Computed values

1. InGa7Se7S in P3m1: HSE06@PBE computed direct gap E_g,dir 1.613 eV
2. SrPbTi2O6 in Imm2, orthorhombic, +1.5% [001] uniaxial strain: HSE06 hybrid DFT (remark: doubtful: it includes the strain energy of another functional's geometry) energy relative to the unstrained structure 2.066 meV/atom
3. β-pearl ash, +1% [010] uniaxial strain: HSE06@PBE computed energy band gap 5.88 eV
4. WMo2N3 in C2/m, monoclinic, ordered, space group C2/m, 50% unlike pairs: r2SCAN meta-GGA average DOS within approximately ±0.4 eV of the Fermi level 0.443 states/eV per atom
5. LiBaBi in P-6m2, hexagonal: DFT-LDA computed direct gap E_g,dir 0.317 eV
6. hexagonal close-packed zirconium, pressure: 8 GPa: EAM (force field) volume 21.8 Å³/atom; vs experiment: Zr (P63/mmc) at ambient pressure: volume = 23.28 Å³/atom (diffraction)
7. In4GaAlSb6 in Cm, monoclinic: DFT (PBE) (remark: doubtful: it includes the strain energy of another functional's geometry) heat of formation -0.13 eV/atom
8. Ta2Nb4AsP5 in Cm, monoclinic: DFT (PBEsol) heat of formation -1.02 eV/atom
9. Cd2Bi in P63/mmc, hexagonal: r2SCAN+SOC (remark: doubtful) average DOS within approximately ±0.2 eV of the Fermi level 0.496 states/eV per atom
10. VCl2 (vanadium dichloride) in C2/m, monoclinic: DFT-LDA incompressibility 35 GPa; vs experiment: VCl2 (P-3m1): bulk modulus = 22.5 GPa
11. Ca2SnPBr3 in P4/mmm, tetragonal: DFT (PBEsol) average DOS within approximately ±0.2 eV of the Fermi level 0.114 states/eV per atom
12. beta-indium(II) selenide in P63/mmc, hexagonal: LDA (VWN) (remark: doubtful: the gap is so narrow that the bands may be crossed or inverted) computed direct gap E_g,dir 0.144 eV; vs experiment: band gap = 1.34 eV (as the energy of the lowest free exciton, at 17 K, by optical absorption, on a single crystal)
13. BaSnGe3O9 in P-6c2, hexagonal, +3.6% (10-10) biaxial strain: DFT (PBEsol) average electron effective mass 0.37 m0
14. CdBr2 (cadmium(II) bromide), freestanding sheet: DFT (PBE) electron affinity χ 4.10 eV
15. ordered Sn0.5Ge0.5S in Pmn21, orthorhombic, pressure: 4 GPa: DFT-LDA (remark: without LO-TO splitting) highest optical phonon frequency at Γ 308 cm-1
16. Ru6Rh7Co in P3m1, trigonal, +2% (0001) biaxial strain: DFT (PBE) perpendicular strain ε_⊥ along the (0001) normal -1.268 %
17. ZrMoSe3Te in P3m1, trigonal: r2SCAN+rVV10 a 3.522 Å, unit-cell parameter c 13.47 Å, density 6.332 g/cm³, average distance from each atom to its closest neighbor 2.652 Å, shortest center-to-vertex distance in the Te coordination polyhedron 2.906 Å, first-shell Te bond distance (max.) 2.906 Å
18. ZrMn4Al8 in I4/mmm, tetragonal, pressure: 6 GPa: vdW-DF-cx average DOS within approximately ±0.4 eV of the Fermi level 0.621 states/eV per atom
19. CaPbTi2O5S in Amm2, orthorhombic: DFT (PBE) a 3.634 Å, unit-cell edge length b 8.673 Å, unit-cell parameter c 9.611 Å, density 4.989 g/cm³, average distance from each atom to its closest neighbor 2.030 Å
20. Al6NP2As3 in P3m1, trigonal: GFN1-xTB (tight binding) volume 20.0 Å³/atom
21. TaW in Cmmm, orthorhombic, +2.4% (001) biaxial strain: EAM (force field) frequency of the lowest Γ-point optical mode (negative values denote imaginary frequencies) 102.0 cm-1
22. HfTiCr2N4 in P2/m, monoclinic: LDA (VWN) net magnetization 0.51 Bohr magnetons per atom
23. PdNiGe in P4/nmm: DFT (PBEsol) ρλ product along [001] 31.88 10⁻¹⁶ Ω m²
24. PbSi3 in Fmm2: PET-MAD-S 1.6 (machine-learned potential) heat of formation 0.36 eV/atom
25. η2-AlCu, +2.4% (100) biaxial strain: DFT (PBE) first-shell Al bond distance (max.) 3.120 Å, perpendicular strain ε_⊥ along the (100) normal -1.461 %
26. ordered InTe0.5Se0.5, freestanding sheet, isotropic in-plane strain of -2%: DFT (PBE) (remark: doubtful) electron affinity χ 4.12 eV
27. PtAl4 in Ccce: MACE-MPA-0 (machine-learned potential) heat of formation -0.39 eV/atom
28. BiSbTe3, freestanding sheet, isotropic in-plane strain of +0.75%: HSE06@PBE computed direct gap E_g,dir 1.385 eV
29. cubic cesium lead trifluoride in Pm-3m, cubic, +1.5% (001) biaxial strain: PBE+D3(BJ) energy relative to the unstrained structure 2.241 meV/atom, average in-plane stress (tensile positive) 1.320 GPa
30. Ti in Fm-3m: r2SCAN meta-GGA average DOS within approximately ±0.2 eV of the Fermi level 1.559 states/eV per atom, Fermi-surface average of v_F 3.495 10⁵ m/s
31. InGaSe3 in C2/m, monoclinic: DFT (PBEsol) frequency of the lowest Γ-point optical mode (negative values denote imaginary frequencies) -39.95 cm-1
32. Sn3S2Se4 in P-3m1, trigonal, ordered, space group P-3m1, 17% unlike pairs: HSE06 hybrid DFT computed energy band gap 1.23 eV